First-principles data

With PET-MAD-S 1.6 (machine-learned potential), we obtain for Cd<sub>2</sub>BN<sub>2</sub>Cl (#15) (remark: without LO-TO splitting) a highest optical phonon frequency at Γ of 1717 1/cm.
Calculations on Ga<sub>2</sub>NAs (#115) (+3% shear, axes [110] and [001]) with DFT-PBEsol (remark: without LO-TO splitting) yield a highest optical phonon frequency at Γ of 506 1/cm.
With DFT-PBEsol, we obtain for CuPbAsO<sub>4</sub> (#2) (+1.5% (001) biaxial strain, out-of-plane dimension fixed) (remark: without LO-TO splitting) a highest optical phonon frequency at Γ of 775 1/cm.
Calculations on SrRhZn (#187) with vdW-DF (remark: without LO-TO splitting) yield a highest optical phonon frequency at Γ of 195 1/cm.
Calculations on Rb<sub>2</sub>AgTlI<sub>4</sub> (#10) (using the Rb<sub>2</sub>KTlI<sub>4</sub> cell parameters) with DFT-PBEsol (remark: without LO-TO splitting) yield a highest optical phonon frequency at Γ of 133 1/cm.
Calculations on PbSn<sub>2</sub>Te<sub>3</sub> (#164) with DFT-PBEsol (remark: without LO-TO splitting) yield a highest optical phonon frequency at Γ of 132 1/cm.
Calculations on Ti<sub>3</sub>Mo<sub>2</sub>Ni (#123) with DFT-PBEsol (remark: without LO-TO splitting) yield a highest optical phonon frequency at Γ of 285 1/cm.
Calculations on cinnabar-type HgSe ((11-20) in-plane biaxial strain of -1.5%) with r²SCAN+D3(BJ) (remark: without LO-TO splitting) yield a highest optical phonon frequency at Γ of 223 1/cm. In the lab, unstrained HgSe (F-43m) shows a highest zone-centre phonon of 133 cm⁻¹ (90 K, Raman scattering).
With DFT-PBEsol, we obtain for BaZrSe3 (Cmmm) (on the lattice of BaZrS3) (remark: without LO-TO splitting) a highest optical phonon frequency at Γ of 316 1/cm.
With DFT-PBEsol, we obtain for Sc2AuIn (P4/mmm) (remark: without LO-TO splitting) a highest optical phonon frequency at Γ of 230 1/cm.
With DFT-r2SCAN, we obtain for SnZrCl6 (R-3) (+1.6% uniaxial strain along [0001], other dimensions held) (remark: without LO-TO splitting) a highest optical phonon frequency at Γ of 322 1/cm.
With vdW-DF-cx, we obtain for BBr<sub>3</sub> (#176) (at 1 GPa) (remark: without LO-TO splitting) a highest optical phonon frequency at Γ of 792 1/cm.
With DFT-PBEsol, we obtain for Y<sub>2</sub>NiZnSi<sub>2</sub> (#25) (at 2.5 GPa) (remark: doubtful: it relaxed to a cell whose proportions differ from the given one's by over 8%; without LO-TO splitting) a highest optical phonon frequency at Γ of 369 1/cm.
Calculations on LaTeBr (#129) (using the LaTeCl cell parameters) with DFT-PBEsol (remark: without LO-TO splitting) yield a highest optical phonon frequency at Γ of 193 1/cm.
Calculations on LiRbTe (#216) with DFT-PBEsol (remark: without LO-TO splitting) yield a highest optical phonon frequency at Γ of 131 1/cm.
Calculations on KAuS (#63) with DFT-PBEsol (remark: without LO-TO splitting) yield a highest optical phonon frequency at Γ of 332 1/cm.
With Stillinger-Weber (force field), we obtain for CdZn<sub>2</sub>STe<sub>2</sub> (#119) (-3% uniaxial strain parallel to [001]) (remark: without LO-TO splitting) a highest optical phonon frequency at Γ of 401 1/cm.
Calculations on RaAl2Br6 (R3) with HSE06+D3(BJ) (remark: without LO-TO splitting) yield a highest optical phonon frequency at Γ of 463 1/cm.
Calculations on In4AlPAs4 (Imm2) (+3% uniaxial strain along [100]) with DFT-PBEsol (remark: without LO-TO splitting) yield a highest optical phonon frequency at Γ of 335 1/cm.
With HSE03, we obtain for LaIr2B2N (I4/mmm) (+1.6% uniaxial strain along [001]) (remark: without LO-TO splitting) a highest optical phonon frequency at Γ of 1045 1/cm.
With PET-OMAD-S (machine-learned potential), we obtain for AgCuHgSiSe<sub>4</sub> (#82) (remark: without LO-TO splitting) a highest optical phonon frequency at Γ of 395 1/cm.
With GAM, we obtain for Ni<sub>2</sub>AuSn (#225) (remark: without LO-TO splitting) a highest optical phonon frequency at Γ of 219 1/cm.
With DFT-r2SCAN, we obtain for SrCaNCl (#166) (remark: without LO-TO splitting) a highest optical phonon frequency at Γ of 487 1/cm.
Calculations on IrCu<sub>8</sub> (#139) (-1.5% uniaxial strain parallel to [110]) with DFT-r2SCAN (remark: without LO-TO splitting) yield a highest optical phonon frequency at Γ of 245 1/cm.